| Formula | Symmetry | Case | Theory | Remark | Result | experimental value |
|---|---|---|---|---|---|---|
| scandium orthoaluminate(001) surface | C2/m | 11.5 Å film | DFT (PBE) | - | specific surface energy 1.5 J/m² | - |
| W2SSe3 | Pmn2_1 | neutral sulfur self-interstitial, 24-atom cell | HSE06 hybrid DFT | doubtful: the step to a band edge, which was taken from another method's bands, may not hold here | theoretical largest energy gap near the Fermi level 1.200 eV; theoretical HOMO-LUMO gap 1.200 eV | - |
| Al2CuCo(100) surface | Pmn2_1 | 4.1 Å film | DFT (PBE) | doubtful: it includes the strain energy of another functional's geometry | specific surface energy 1.3 J/m² | - |
| Sn4RuMg | I4/mcm | iron on the ruthenium site, 1 in 4 | DFT (PBEsol) | - | spin polarisation in the vicinity of the Fermi level 7.48 %; cell spin magnetic moment 0.413 μB; maximum site-projected spin moment 0.635 μB | - |
| Pt3S2Se4 | P3m1 | - | DFT (PBEsol) | - | N(E) within ~0.4 eV of EF 0.208 states/eV per atom | - |
| rock-salt magnesium selenide | - | - | PET-MAD-S 1.6 (machine-learned potential) | - | ΔEf -1.5 eV/atom | formation enthalpy = -272 kJ/mol (NaCl type (B1), 298 K) |
| Si3Ge3N8 | C2 | - | DFT (PBEsol) | - | mean clamped-ion dielectric constant 5.235; n_avg (long-wavelength limit, mean over directions) 2.288 | - |
| SbAs7 | Pm | P substituting for As (site 7 of 7), 1 in 28 | PBE+D3(BJ) | - | substitution energy 0.2 eV | - |
| La4Sb3 | I-43d | neutral Sb vacancy, 28-atom cell, La-rich | LAK | doubtful: it includes the strain energy of another functional's geometry | energy of formation 0.6 eV | - |
| Ta2HfC3 | I4/mmm | - | DFT-LDA | - | N(E) within ~0.4 eV of EF 0.297 states/eV per atom | - |
| Al2GeSiO7(010) surface | Cm | 3.9 Å film | DFT (PBE) | - | E_vac − E_CBM 4.5 eV | - |
| MoWS2Se2 | P-6m2 | neutral molybdenum monovacancy, 24-atom cell | PBE+D3(BJ) | doubtful: the moment doesn't fit the electron count, so bands are partly filled on this k-mesh | cell spin magnetic moment 1.81 μB; maximum site-projected spin moment 0.204 μB | - |
| Cr2CGe MAX phase | P6_3/mmc | neutral hydrogen interstitial, 32-atom cell, from the pure elements | LAK | doubtful: it includes the strain energy of another functional's geometry | energy of formation 1.4 eV | - |
| Sn8GaAlIn2P4 | P-6m2 | - | LAK | doubtful: it includes the strain energy of another functional's geometry | ΔEf 0.3 eV/atom | - |
| MgSiP2O8 | Amm2 | - | r2SCAN meta-GGA | - | a 5.687 angstrom; b-axis lattice constant 6.159 angstrom; c 6.929 angstrom | - |
| AlGaSc2O6 | R3 | tin on the gallium site, 1 in 4 | revPBE | doubtful: it includes the strain energy of another functional's geometry | substitution energy 2.6 eV | - |
| rock-salt lead monosulfide | - | neutral sulfur monovacancy, 32-atom cell, S-rich | DFT (PBEsol) | - | energy of formation 2.1 eV | - |
| L12 Pt3Ni | Pm-3m | manganese on the nickel site, 1 in 8 | r2SCAN meta-GGA | doubtful | substitution energy -1.8 eV | - |
| SrBaF4 | R-3m | - | DFT (PBE) | - | a 4.300 angstrom; c 20.99 angstrom | - |
| magnesium monoxide(110) surface | - | 4.5 Å film | PBE+D3(BJ) | - | theoretical minimum direct band gap 1.249 eV | bulk MgO (Fm-3m): band gap = 7.77 eV (reflectance) |
| CuAu6(11-20) surface | R-3m | 5.8 Å film | DFT (PBE) | - | ⟨dNN⟩ 2.699 angstrom; slab thickness between the outermost nuclei 4.146 angstrom; minimum atomic pair distance r_min 2.548 angstrom | - |
| lead zirconate titanate 50/50 | Pmm2 | bismuth on the lead site, 25% Bi | r2SCAN meta-GGA | - | cell spin magnetic moment 0.959 μB; maximum site-projected spin moment 0.437 μB | - |
| InCdNiLi(110) surface | F-43m | 6.8 Å film | PET-OMat-S (machine-learned potential) | - | specific surface energy 0.8 J/m² | - |
| Al2CS | R3m | neutral antisite sulfur on the carbon sublattice, 28-atom cell | PBE+D3(BJ) | doubtful | cell spin magnetic moment 0.173 μB; maximum site-projected spin moment 0.004 μB | - |